DFT results

Formula; Symmetry; System; Theory; Remark; Computed E_g [eV]; experiment
InGa3P2Sb2; Cmm2; -; LDA; -; 0.0; -
ordered Rb₁.₅K₀.₅CdPb; Pm; -; HSE; -; 0.4; -
Cu4O3; I41/amd; -; HSE; doubtful; 1.8; Cu4O3 (I41/amd): band gap = 1.5 eV (film, optical absorption)
Na₃Ag₃Sb₂; R3̄m; -; AM05; -; 0.3; -
Zn₆SSeTe₄; Cm; -; HISS+SOC; -; 2.2; -
ordered Cd₀.₃₇₅Zn₀.₆₂₅Se₀.₅Te₀.₅; R3m; uniaxially strained by -2.25% along [0001]; BEEF-vdW; -; 0.2; -
PbHgZn₂Te₄; P3m1; -; HSE12; -; 1.4; -
Si₅Se₅S; Cm; -; HSE; -; 0.0; -